Calculated properties

[r2SCAN+rVV10] Sr2NiCu3Si2 (space group P3m1): volume per atom = 19.0 A^3/atom
[r2SCAN] TaMo (space group I4/mmm): volume per atom = 16.7 A^3/atom
[PET-MAD-S 1.6 (machine-learned potential)] tetragonal MgSc3Ru2 (space group P4/mmm): volume per atom = 18.9 A^3/atom
[PBEsol] cubic IrIn2 (space group Fm-3m): volume per atom = 21.1 A^3/atom
[HSE06+D3] monoclinic ScSbS3 (space group P21/m): volume per atom = 23.5 A^3/atom
[HSE06] tetragonal Cs2RuO2Cl4 (space group I4/mmm): volume per atom = 30.7 A^3/atom
[HSE06] LaY2Ni2Au2 (space group P-1): volume per atom = 22.1 A^3/atom
[MEAM (force field)] monoclinic V5Pd7 (space group C2/m): volume per atom = 14.4 A^3/atom
[PBEsol] ZnSe (space group Fm-3m): volume per atom = 18.3 A^3/atom [lab value: ZnSe (F-43m): volume 22.76 Å³/atom (diffraction)]
[PET-MAD-S 1.6+D3(BJ) (machine-learned potential)] monoclinic Cu3Al2InSe6 (space group C2): volume per atom = 21.9 A^3/atom
[PET-OMat-S (machine-learned potential)] cubic CoGa2 (space group Fm-3m): volume per atom = 15.2 A^3/atom
[SevenNet-l3i5 (machine-learned potential)] orthorhombic KHS (space group Cmcm): volume per atom = 23.7 A^3/atom
[r2SCAN] orthorhombic Ni3Cu (space group Imm2): volume per atom = 10.7 A^3/atom
[r2SCAN+D3(BJ)] orthorhombic ordered Mg0.2Zn0.8O (space group Immm): volume per atom = 9.5 A^3/atom
[PET-OMat-S (machine-learned potential)] tetragonal Mn4Co5Pd (space group P4/mmm): volume per atom = 11.9 A^3/atom
[PET-OMat-S (machine-learned potential)] orthorhombic LiFeO3 (space group Pnna) (remark: not the ground state): volume per atom = 9.7 A^3/atom
[PBEsol] orthorhombic Ti2Pd3 (space group Cmcm): volume per atom = 15.1 A^3/atom [lab value: volume 15.33 Å³/atom (diffraction)]
[PBEsol] tetragonal Sr2ZnReO6 (space group I4/m): volume per atom = 12.3 A^3/atom [lab value: volume 12.46 Å³/atom (diffraction)]
[r2SCAN+D3(BJ)] rhombohedral BaTl2O2 (space group R-3m): volume per atom = 22.4 A^3/atom
[PET-OMAD-S (machine-learned potential)] BaAg5Zn2 (space group Immm): volume per atom = 20.2 A^3/atom
[r2SCAN] tetragonal Nb2MnRu3 (space group P4/mmm): volume per atom = 15.3 A^3/atom
[r2SCAN+rVV10] NaNiO2 (space group Pmmn): volume per atom = 9.6 A^3/atom [lab value: NaNiO2 (C2/m): volume 9.98 Å³/atom (diffraction)]
[PET-OMAD-S (machine-learned potential)] orthorhombic CdPtGe (space group Pnma) (remark: doubtful: it relaxed to a cell whose proportions differ from the given one's by over 8%): volume per atom = 17.4 A^3/atom
[PET-OMat-S (machine-learned potential)] orthorhombic Sc4Ag2LiMg (space group Amm2): volume per atom = 20.9 A^3/atom
[MACE-MPA-0 (machine-learned potential)] orthorhombic Ca4Cu3AgCo2O4S4 (space group C222) (remark: doubtful: it relaxed to a cell whose proportions differ from the given one's by over 8%): volume per atom = 14.9 A^3/atom
[HSE06] orthorhombic Ga3PAs2 (space group Cmc21): volume per atom = 22.1 A^3/atom
[PET-OMat-S (machine-learned potential)] monoclinic Rh2AlGaGe (space group Cm): volume per atom = 15.8 A^3/atom
[PBEsol] AgS2 (space group Pa-3): volume per atom = 18.9 A^3/atom
[HSE06] tetragonal K4Ca4AsP3 (space group I4mm): volume per atom = 32.0 A^3/atom
[r2SCAN] tetragonal RhPdBi4 (space group P4/mmm): volume per atom = 25.6 A^3/atom
[MACE-MPA-0 (machine-learned potential)] rhombohedral Ni3Si4 (space group R-3m): volume per atom = 13.2 A^3/atom
[rigid-ion Morse (force field)] trigonal Ti2SnO6 (space group P-31m): volume per atom = 10.9 A^3/atom